Simulation summary

- Ba₂CuTeO₆ [I4/mmm]: r²SCAN largest local magnetic moment (spin contribution) 0.697 μ_B
- tetragonal zirconium oxide, at 5 GPa: DD-RSH-CAM calculated smallest direct gap 6.755 eV; vs lab value: ZrO2 (tetragonal, P42/nmc): smallest direct gap = 5.87 eV (film, nanostructure, 5 nm layers in Al2O3 nanolaminate, Al2O3 absorption subtracted, optical transmission and reflection)
- InAl$_{5}$As$_{3}$Sb$_{3}$ [P3m1]: r²SCAN formation energy -0.4 eV/atom
- ordered Sn$_{0.2}$Si$_{0.8}$C [P3m1]: GGA-PBEsol (remark: doubtful) κ$_{ph}$ ∥ c at 300 K 53.58 W m-1 K-1
- Cs4AuCl3 [Pm-3m]: DFT-LDA hole conductivity effective mass (directional harmonic mean) 0.383 m_0, isotropic shear modulus μ (Hill approximation) 7.20 GPa, VRH Young's modulus 19.05 GPa, elastic stiffness constant C$_{11}$ 44.15 GPa, elastic stiffness constant C$_{12}$ 4.84 GPa, elastic stiffness constant C$_{44}$ 3.10 GPa
- BeAg₂GeS₄ [I4̄], +2.25% [110]/[001] shear strain: mBEEF energy relative to the unstrained structure 0.894 meV/atom, tangential stress 0.700 GPa
- In$_{2}$CdF$_{4}$ (indium cadmium fluoride) [I4/mmm]: r2SCAN+rVV10 (remark: without LO-TO splitting) highest optical phonon frequency at Γ 369 cm^-1
- intermetallic Co$_{2}$PdSn$_{4}$ [R-3m], +2.25% biaxial strain in the (0001) plane: r²SCAN DOS within ~0.2 eV of E$_{F}$ 0.637 states/eV per atom, energy relative to the unstrained structure 10.90 meV/atom, average in-plane normal stress (+ tensile, − compressive) 3.968 GPa
- Zr4Nb4Al3Ga [Amm2]: HSE12+SOC DOS within ~0.4 eV of E$_{F}$ 0.612 states/eV per atom
- GeSi$_{5}$C$_{6}$ [Pmm2]: PET-OMAD-S (machine-learned potential) isotropic shear modulus μ (Hill approximation) 166.2 GPa, VRH Young's modulus 393.3 GPa, Voigt-Reuss-Hill Poisson ratio ν$_{VRH}$ 0.183, H$_{V}$ (empirical estimate) 25.10 GPa, isotropic aggregate V$_{P}$ 10.73 km s⁻¹, polycrystalline shear wave velocity 6.680 km s⁻¹
- Li2SnGeSe3S [Cm], -0.8% biaxial strain in the (100) plane: GGA-PBEsol energy relative to the unstrained structure 0.669 meV/atom, average in-plane normal stress (+ tensile, − compressive) -0.582 GPa
- intermetallic Ag$_{6}$In [C2/m]: MACE-MPA-0 (machine-learned potential) isotropic shear modulus μ (Hill approximation) 21.87 GPa, VRH Young's modulus 59.82 GPa, Voigt-Reuss-Hill Poisson ratio ν$_{VRH}$ 0.368, isotropic aggregate V$_{P}$ 3.279 km s⁻¹, polycrystalline shear wave velocity 1.498 km s⁻¹, θ$_{D}$^el 189.9 K
- CaRuCuSi$_{2}$ (calcium ruthenium copper silicide) [I-4m2]: r²SCAN crystal density 5.316 g/cc, mean distance to the closest neighbouring atom 2.524 Å, cell length a 4.011 Å, lattice constant c 10.13 Å, mean distance between the ruthenium site and the 4 closest atoms 2.380 Å
- Mg5PdIn [P4/mmm]: r²SCAN cell length a 4.546 Å, lattice constant c 7.127 Å, crystal density 3.864 g/cc, mean distance to the closest neighbouring atom 2.816 Å
- rhombohedral germanium monotelluride, +2% uniaxial strain along [11-20]: WC average volume per atom 26 Å3/atom; vs lab value: unstrained GeTe (Fm-3m): volume = 27.16 Å³/atom (diffraction)
- intermetallic V$_{2}$Pt$_{3}$Ir$_{3}$ [P-6m2]: GGA-PBEsol (remark: without LO-TO splitting) highest optical phonon frequency at Γ 251 cm^-1